Simulation summary

Q: What does PBEsol give for AlB2-type YB2 (space group P6/mmm, no. 191)?
A: The calculated density is 5.172 g/cc, the mean NN distance is 2.156 Å, the unit-cell parameter a is 3.275 Å, the unit-cell parameter c is 3.821 Å and the mean bond length between the Y site and its 12 nearest neighbours is 2.688 Å.
Experiment gives it a density of 5.07 g/cm³ (AlB2 type, calculated from lattice constants, X-ray density) and a = 3.304, c = 3.843 Å (polycrystal, X-ray diffraction).

Q: What does PBEsol give for trigonal HfMoCO (space group P3m1, no. 156)?
A: The calculated density is 11.24 g/cc, the mean NN distance is 2.210 Å, the unit-cell parameter a is 2.959 Å, the unit-cell parameter c is 5.895 Å and the mean bond length between the O site and its 6 nearest neighbours is 2.285 Å.

Task: estimate the PBEsol result for trigonal AgCuGa (space group P3m1, no. 156).
Answer: calculated density 9.080 g/cc, mean NN distance 2.598 Å, unit-cell parameter a 2.818 Å, unit-cell parameter c 6.411 Å and mean bond length between the Ga site and its 12 nearest neighbours 2.749 Å

Q: What does PBEsol give for MoCu (space group P4/mmm)?
A: The calculated density is 9.927 g/cc, the mean NN distance is 2.563 Å, the unit-cell parameter a is 2.563 Å, the unit-cell parameter c is 4.062 Å and the mean bond length between the Mo site and its 12 nearest neighbours is 2.669 Å.

Task: estimate the PBEsol result for orthorhombic B3P2N (space group Imm2, no. 44).
Answer: calculated density 3.152 g/cc, mean NN distance 1.715 Å, unit-cell parameter a 2.992 Å, lattice parameter b 9.012 Å, unit-cell parameter c 4.234 Å and avg. distance from P to its 4 NNs 1.942 Å

Task: estimate the PBEsol result for cubic TaWTi2 (space group F-43m, no. 216).
Answer: calculated density 11.69 g/cc, mean NN distance 2.769 Å, unit-cell parameter a 6.396 Å and mean bond length between the Ti site and its 8 nearest neighbours 2.769 Å

Task: estimate the r2SCAN result for orthorhombic ordered Mg0.5Zn0.5 (space group Pmma, no. 51).
Answer: calculated density 4.329 g/cc, mean NN distance 2.807 Å, avg. distance from Zn to its 12 NNs 2.895 Å and avg. distance from Mg to its 12 NNs 2.915 Å

Task: estimate the PBEsol result for Os (space group P63/mmc).
Answer: calculated density 22.75 g/cc, mean NN distance 2.669 Å, unit-cell parameter a 2.728 Å, unit-cell parameter c 4.310 Å and mean bond length between the Os site and its 12 nearest neighbours 2.698 Å
In the lab, it shows a density of 22.6 g/cm³ (hcp, 293 K) and a = 2.74, c = 4.32 Å (hcp, 298 K).

Q: What does PBEsol give for trigonal Ga2BP3 (space group P3m1, no. 156)?
A: The calculated density is 3.924 g/cc, the mean NN distance is 2.156 Å, the unit-cell parameter a is 3.631 Å, the unit-cell parameter c is 9.014 Å and the mean bond length between the B site and its 4 nearest neighbours is 2.123 Å.

Task: estimate the PBEsol result for L12 Pd3Ti (space group Pm-3m, no. 221).
Answer: calculated density 10.55 g/cc, mean NN distance 2.734 Å, unit-cell parameter a 3.866 Å and mean bond length between the Ti site and its 12 nearest neighbours 2.734 Å
In experiments on it, a = 3.82 Å (diffraction).

Q: What does PBEsol give for cubic NbV (space group Pm-3m, no. 221)?
A: The calculated density is 7.821 g/cc, the mean NN distance is 2.707 Å, the avg. distance from V to its 8 NNs is 2.707 Å and the avg. distance from Nb to its 8 NNs is 2.707 Å.

Q: What does r2SCAN give for tetragonal CsKH2F4 (space group I422, no. 97)?
A: The calculated density is 3.211 g/cc, the mean NN distance is 1.593 Å, the unit-cell parameter a is 5.924 Å, the unit-cell parameter c is 7.370 Å, the avg. distance from K to its 8 NNs is 2.948 Å and the avg. distance from Cs to its 8 NNs is 2.948 Å.

Task: estimate the PBEsol result for face-centered tetragonal In (1 GPa).
Answer: calculated density 7.610 g/cc and volume change -2.121 %
Experimentally, In (face-centred tetragonal, I4/mmm) at ambient pressure has a density of 7.3 g/cm³ (293 K).

Task: estimate the PBEsol result for NbW (space group Cmme).
Answer: calculated density 13.94 g/cc, mean NN distance 2.733 Å, unit-cell parameter a 3.199 Å, lattice parameter b 4.527 Å, unit-cell parameter c 9.105 Å and mean bond length between the W site and its 14 nearest neighbours 2.937 Å

Q: What does PBEsol give for Heusler LuNi2Sn (space group Fm-3m, no. 225)?
A: The calculated density is 10.86 g/cc, the mean NN distance is 2.733 Å, the unit-cell parameter a is 6.312 Å and the mean bond length between the Ni site and its 8 nearest neighbours is 2.733 Å.
Experimentally, LuNi2Sn (Fm-3m) has a = 6.345 Å (diffraction).

Task: estimate the PBEsol result for cubic ordered MgSe0.75S0.25 (space group Pm-3m, no. 221).
Answer: calculated density 3.895 g/cc, mean NN distance 2.692 Å, unit-cell parameter a 5.384 Å, avg. distance from S to its 6 NNs 2.692 Å and avg. distance from Se to its 6 NNs 2.692 Å